Al2NP [R3m, No. 160], Sn substitutional on P (SnP), on 1 of 7 sublattice sites by r²SCAN+D3(BJ) -> a 3.345 angstrom, cell length c 18.18 angstrom, avg. dopant–NN distance (4 neighbors) 2.625 angstrom, relative change in mean atomic volume -1.438 %
GaAl4As3Sb2 [I-4m2, No. 119], Ge substitutional on Al (GeAl) (site 1 of 2), on 1 of 20 sublattice sites by r²SCAN -> a 4.161 angstrom, cell length c 29.44 angstrom, avg. dopant–NN distance (4 neighbors) 2.615 angstrom, relative change in mean atomic volume 0.455 %
diamond cubic Si [Fd-3m, No. 227], substitutional F atom (FSi), on 1 of 32 sublattice sites by r²SCAN -> a 5.423 angstrom, avg. dopant–NN distance (4 neighbors) 2.529 angstrom, relative change in mean atomic volume -1.004 %
Ba5B4O10F2 [C2/c] by HSE -> a 20.81 angstrom, b-axis lattice constant 7.109 angstrom, cell length c 8.636 angstrom, cell angle beta (conventional cell) 95.30 degrees; vs measured: a = 20.726, b = 7.115, c = 8.589 Å (on the paper's own axes)
LaNbSi3 [P63/mmc] by r²SCAN -> a 6.223 angstrom, cell length c 5.831 angstrom
La2RuIrP2O2 [P-4m2] by r²SCAN -> a 4.028 angstrom, cell length c 8.573 angstrom
Mn2Ni3Si [P63/mmc], Sn substituting for Si, 1 in 6 by r²SCAN -> a 4.800 angstrom, cell length c 7.400 angstrom, avg. dopant–NN distance (6 neighbors) 2.478 angstrom, relative change in mean atomic volume 2.513 %
NbPd14Zn [P4/mmm, No. 123], Co substitutional on Pd (CoPd) (site 1 of 5), on 1 of 28 sublattice sites by r²SCAN -> a 5.541 angstrom, cell length c 7.744 angstrom, avg. dopant–NN distance (12 neighbors) 2.751 angstrom, relative change in mean atomic volume -0.553 %